Crystal	Symmetry	Case	Theory	Result	expt.
tetragonal PtS	-	-	GW (G0W0 from PBE)	theoretical band gap 1.13 eV	band gap 0.64 eV (tetragonal, B17, polycrystal, thermal gap, p-type)
Ti3TaSi8	C222	-	r2SCAN	unit-cell parameter a 8.247 Å; unit cell dimension b 8.544 Å; cell parameter along the c axis 4.796 Å; ρ_calc 5.397 g/cm3; nearest-neighbor distance averaged over all atoms 2.530 Å	-
MoRu	P-6m2	at 2.5 GPa	PBEsol	wavenumber of the lowest-lying optical phonon at the Brillouin zone centre (negative if imaginary) 136.6 cm⁻¹	-
SrNi3In3	Pmmn, #59	-	PBE	maximum site-projected spin moment 0.000 μ_B	-
Ag2GaSn	P-6m2, #187	-	PET-MAD-S 1.6 (machine-learned potential)	average volume per atom 19.7 A^3/atom	-
In2GaAlN4	Pm, #6	ε_[010] = -1%, uniaxial	GFN1-xTB (tight binding)	strain energy E_s 0.480 meV atom⁻¹; stress along the uniaxial loading direction (positive for tension) -1.032 GPa	-
AgSbTeSe	R3m, #160	-	LDA	theoretical band gap 0.00 eV	-
GaAl3B2As6	Cm	-1% biaxial strain in the (001) plane	LDA	hole conductivity effective mass (directional harmonic mean) 0.202 m_e	-
BaCoSnTe4	I-4, #82	-	PBE	maximum site-projected spin moment 2.062 μ_B	-
Ga8SeS7	P3m1, #156	external pressure of 1 GPa	LDA	theoretical minimum direct energy gap 1.283 eV	-
MnS	P63/mmc	at 9 GPa	PET-OMat-S (machine-learned potential)	average volume per atom 12.6 A^3/atom	MnS (F-43m) at ambient pressure: volume 21.95 Å³/atom (diffraction)
ReTaAs3	Cm, #8	+2% isotropic strain within the (100) plane	PBE	density of states within about 0.2 eV of the Fermi energy 0.373 states/eV per atom	-